## PbSiCSn (P3m1)
revPBE results
density of states within about 0.2 eV of the Fermi level: 0.309 states/eV per atom
mean Fermi velocity: 7.812 10⁵ m/s

## TiNbCN (P4/mmm, no. 123)
PBEsol results
density of states within about 0.2 eV of the Fermi level: 0.375 states/eV per atom
mean Fermi velocity: 7.278 10⁵ m/s
shear modulus (Hill average): 210.1 GPa
Young's modulus (Hill average): 513.4 GPa
elastic constant C11: 581.2 GPa
elastic constant C12: 220.8 GPa
experiment: TiNbCN (alloy, Fm-3m): Young's modulus = 460 GPa (sound velocity)

## ZrN (Fm-3m, no. 225), lattice fixed to that of TiN
LDA results
density of states within about 0.2 eV of the Fermi level: 0.244 states/eV per atom
mean Fermi velocity: 12.79 10⁵ m/s

## PtPd2NiSi4 (Pm), +2% biaxial strain in the (001) plane
PBEsol results
density of states within about 0.2 eV of the Fermi level: 0.244 states/eV per atom

## Co2PtNi (Cmmm, no. 65), uniaxially strained by -2.25% along [001]
PBEsol results
density of states within about 0.2 eV of the Fermi level: 1.065 states/eV per atom
mean Fermi velocity: 3.301 10⁵ m/s
spin polarisation near the Fermi level: -65.01 %
largest spin moment on one atom: 1.679 μB
energy relative to the unstrained cell: 7.757 meV/atom
uniaxial stress, positive in tension: -9.857 GPa

## HfTiGe2Si2 (C2), -1.6% uniaxial strain along [001]
PBE results
density of states within about 0.2 eV of the Fermi level: 0.346 states/eV per atom
energy relative to the unstrained cell: 3.710 meV/atom
uniaxial stress, positive in tension: -4.445 GPa

## PbSnPF (Amm2), at 2 GPa
r²SCAN results
density of states within about 0.2 eV of the Fermi level: 0.205 states/eV per atom
mean Fermi velocity: 5.725 10⁵ m/s

## WReSe4, nanosheet
PBEsol+SOC results
density of states within about 0.2 eV of the Fermi level: 0.430 states/eV per atom

## Fe2Sb (P4/nmm), on the lattice of Fe2As
WC results
density of states within about 0.2 eV of the Fermi level: 0.929 states/eV per atom
spin polarisation near the Fermi level: -27.04 %
largest spin moment on one atom: 1.610 μB

## Mo2Co (Fm-3m, no. 225)
PBE results
remark: not the ground state
density of states within about 0.2 eV of the Fermi level: 1.395 states/eV per atom
mean Fermi velocity: 3.175 10⁵ m/s
spin polarisation near the Fermi level: 4.17 %

## TaNbS2Se2, nanosheet
PBE results
remark: doubtful
density of states within about 0.2 eV of the Fermi level: 0.530 states/eV per atom

## Ge5As3 (Pm-3m)
PBEsol results
density of states within about 0.2 eV of the Fermi level: 0.507 states/eV per atom

## La2AlNiO6 (P4/mmm)
PBEsol results
density of states within about 0.2 eV of the Fermi level: 0.099 states/eV per atom
spin polarisation near the Fermi level: 0.50 %

## MnCoNi (I4mm, no. 107)
PBEsol results
remark: doubtful
density of states within about 0.2 eV of the Fermi level: 1.412 states/eV per atom
mean Fermi velocity: 2.466 10⁵ m/s

## WMo3 (Cmmm, no. 65), uniaxially strained by -1.5% along [010]
PBEsol results
density of states within about 0.2 eV of the Fermi level: 0.605 states/eV per atom
mean Fermi velocity: 7.234 10⁵ m/s
uniaxial stress, positive in tension: -4.649 GPa

## MoMnNi2 (P4/mmm, no. 123)
r²SCAN results
remark: not the ground state
density of states within about 0.2 eV of the Fermi level: 0.679 states/eV per atom
spin polarisation near the Fermi level: -17.37 %
largest spin moment on one atom: 3.849 μB

## Sc2AuAlGe2 (Pmm2, no. 25)
LDA results
density of states within about 0.2 eV of the Fermi level: 0.453 states/eV per atom

## rock salt VN (Fm-3m, no. 225)
PBEsol results
remark: doubtful: the cell's symmetry or starting geometry may have kept it from a lower structure
density of states within about 0.2 eV of the Fermi level: 0.815 states/eV per atom
mean Fermi velocity: 4.594 10⁵ m/s
shear modulus (Hill average): 178.3 GPa
Young's modulus (Hill average): 456.4 GPa
elastic constant C11: 693.8 GPa
elastic constant C12: 170.5 GPa
experiment: shear modulus = 142 GPa (NaCl type), Young's modulus = 357 GPa (NaCl type); VN (Fm-3m): C12 = 135 GPa (film, line-focus acoustic microscopy); VN (cubic, Fm-3m): C11 = 537 GPa (epitaxial single-crystal film on MgO(001), 2.6 um thick, SAW velocity directional variation)

## TaVO4 (Cmmm, no. 65), lattice fixed to that of TaNbO4
r²SCAN results
density of states within about 0.2 eV of the Fermi level: 0.250 states/eV per atom
spin polarisation near the Fermi level: 96.00 %
largest spin moment on one atom: 1.849 μB

## Pt2Mo-type VNi2 (Immm), +1.5% biaxial strain in the (010) plane, other dimensions held
PBEsol results
density of states within about 0.2 eV of the Fermi level: 0.891 states/eV per atom
mean Fermi velocity: 3.336 10⁵ m/s
energy relative to the unstrained cell: 7.152 meV/atom
mean in-plane stress, positive in tension: 6.765 GPa

## Nb2AsP (Imm2), +0.5% biaxial strain in the (001) plane
PBEsol results
remark: doubtful
density of states within about 0.2 eV of the Fermi level: 0.183 states/eV per atom

## ZnSiSb2 (P3m1, no. 156), uniaxially strained by +3.6% along [0001]
PBE results
density of states within about 0.2 eV of the Fermi level: 0.318 states/eV per atom
energy relative to the unstrained cell: 9.128 meV/atom
uniaxial stress, positive in tension: 2.794 GPa

## PtCu2 (P-3m1), on the lattice of AuCu2
PBEsol results
density of states within about 0.2 eV of the Fermi level: 0.372 states/eV per atom
mean Fermi velocity: 8.023 10⁵ m/s

## SnSeTe, nanosheet
PBE results
density of states within about 0.2 eV of the Fermi level: 0.621 states/eV per atom